Within r2SCAN+rVV10, LaDyIn2O6 in Pmn21 is found to have a density of 7.79 g/cm³ and an energy above competing phases of 18 meV/atom.
Within r2SCAN+U+rVV10, MoYO3 in Pnma, no. 62 (remark: without scattering by spins) is found to have a lattice thermal conductivity along a at 300 K by the Boltzmann equation in r2SCAN+U of 2.46 W/(m K), a lattice thermal conductivity along b at 300 K by the Boltzmann equation in r2SCAN+U of 2.24 W/(m K), a lattice thermal conductivity along c at 300 K by the Boltzmann equation in r2SCAN+U of 1.88 W/(m K), a mean lattice thermal conductivity with one isotope of each element at 300 K by the Boltzmann equation in r2SCAN+U of 2.22 W/(m K) and a lattice thermal conductivity in its best direction at 300 K by the Boltzmann equation in r2SCAN+U of 2.46 W/(m K).
AlCd2AgS4 in I-42m, no. 121 was studied in Boltzmann equation in the hybrid HSE06, where its share of the lattice thermal conductivity that is tunnelling between modes at 300 K by the Boltzmann equation in HSE06 equals 3.14 %, its ratio of the best direction's lattice thermal conductivity to the worst's at 300 K by the Boltzmann equation in HSE06 equals 1.07, its lattice thermal conductivity in its worst direction at 300 K by the Boltzmann equation in HSE06 equals 2.74 W/(m K), its mean width of the phonons, as a share of their frequency, at 300 K by the Boltzmann equation in HSE06 equals 2.51 % and its mean lattice thermal conductivity in HSE06 at 300 K equals 2.9 W/(m K).
Within r2SCAN, the (001) surface of tetragonal YOF in P4/nmm is found to have a surface energy of 1.0 J/m2.
Mn3(BO3)2 in Pnnm was studied in r2SCAN+U, where its density equals 4.07 g/cm³ and its energy above competing phases equals -12 meV/atom. Experiment gives it a density of 4.09 g/cm³ (jimboite, calculated from X-ray cell).
TlIBr in I4/mmm was studied in r2SCAN+rVV10, where its density equals 5.96 g/cm³ and its cohesive energy equals 2.39 eV/atom.
Tl7Te5 in C2/m was studied in r2SCAN, where its volume equals 37 Å³/atom.
BiY3S6 in P21/m, no. 11 (temperature: 300) was studied in Boltzmann equation in the hybrid HSE06, where its mean lattice thermal conductivity at 300 K by the Boltzmann equation in HSE06 equals 1.81 W/(m K), its lattice thermal conductivity in HSE06 at 300 K in the worst direction equals 1.28 W/(m K), its ratio of the best direction's lattice thermal conductivity to the worst's at 300 K by the Boltzmann equation in HSE06 equals 2.17, its mean width of the phonons, as a share of their frequency, at 300 K by the Boltzmann equation in HSE06 equals 2.39 % and its share of the lattice thermal conductivity that is tunnelling between modes at 300 K by the Boltzmann equation in HSE06 equals 15.77 %.
Within r2SCAN, the (100) surface of La2CoIrO6 in P21/c is found to have a work function of 3.4 eV.
BaRb2O2 in P-3m1, no. 164 was studied in r2SCAN+rVV10, where its energy of formation equals -1.8 eV/atom.
ordered Mg0.4Cd0.6Te0.2S0.8 in I-4m2, no. 119 was studied in r2SCAN+rVV10, where its shear modulus equals 16 GPa and its Young's modulus equals 44 GPa.
Within r2SCAN, GaY3Se2 in C2/m, no. 12 is found to have an energy of formation of -1.6 eV/atom.
W2AgTmO8 in I-4, no. 82 was studied in r2SCAN (remark: 4f moments left out), where its net moment equals 0.0 μB/atom.
Within r2SCAN, Bi4Cs3 in Immm, no. 71 is found to have a density of 5.66 g/cm³, an energy above competing phases of 23 meV/atom, a cohesive energy of 2.03 eV/atom and a states at Fermi level of 0.36 per eV per atom.
zircon-type VScO4 was studied in HSE06, where its net moment equals 0.0 μB/atom.
ilmenite-type MgGeO3 in R-3, no. 148 was studied in HSE06, where its lattice thermal conductivity in its best direction at 300 K by the Boltzmann equation in HSE06 equals 17.62 W/(m K).
Within r2SCAN, ZrTmN2 in R-3m, no. 166 (remark: 4f moments left out) is found to have a net moment of 0.0 μB/atom.
Ag2SiSe3 in Cc was studied in HSE06, where its calculated band gap equals 2.0 eV.
Ni3Ca in R-3m, no. 166 was studied in r2SCAN+rVV10, for the best-conducting or the mean polarisation, where its energy of the lowest plasmon for the best-conducting or the mean polarisation equals 9.37 eV.
Within r2SCAN, the (01-15) surface of Hf3NbC2N2 in R-3m is found to have a surface energy of 2.1 J/m2.
Within AMSET without the carriers' screening of phonons (r2SCAN's bands fitted to HSE06's, with spin-orbit coupling), LaHBr2 in P63/mmc, no. 194 is found to have a share of polar phonons in the pure crystal's scattering of electrons at 600 K of 100 %, a ratio of the best axis's peak power factor with electrons at 600 K by AMSET to the worst axis's at that doping of 8.5, a peak power factor with electrons at 600 K by AMSET along the best axis of 4.0 μW/(cm K²), a conductivity with 10¹⁹ electrons per cm³ at 600 K by AMSET of 6 S/cm and a mobility with 10¹⁹ electrons per cm³ at 600 K by AMSET of 4 cm²/(V s).
MoZrO5 in C2/c, no. 15 was studied in r2SCANh, of the electrons alone, at long wavelengths, where its birefringence equals 0.184 and its refractive index equals 1.888.
2H-ScCuO2 in P63/mmc, no. 194 was studied in HSEsol, where its calculated least direct gap equals 3.71 eV, its density equals 4.68 g/cm³ and its energy above competing phases equals -8 meV/atom. In the lab, ScCuO2 (3-layer polytype, R-3m) shows an optical gap of 3.88 eV (powder, UV-vis absorption spectra).
ordered Mg0.75Hg0.25Te in P-43m, no. 215 was studied in Boltzmann equation in the hybrid HSE06, where its share of the lattice thermal conductivity that is tunnelling between modes at 300 K by the Boltzmann equation in HSE06 equals 2.85 %, its ratio of the best direction's lattice thermal conductivity to the worst's at 300 K by the Boltzmann equation in HSE06 equals 1.00, its lattice thermal conductivity in its worst direction at 300 K by the Boltzmann equation in HSE06 equals 3.06 W/(m K), its mean width of the phonons, as a share of their frequency, at 300 K by the Boltzmann equation in HSE06 equals 1.59 %, its mean lattice thermal conductivity at 300 K by the Boltzmann equation in HSE06 equals 3.06 W/(m K) and its mean lattice thermal conductivity in HSE06 at 300 K in grains of 20 nm equals 1.07 W/(m K).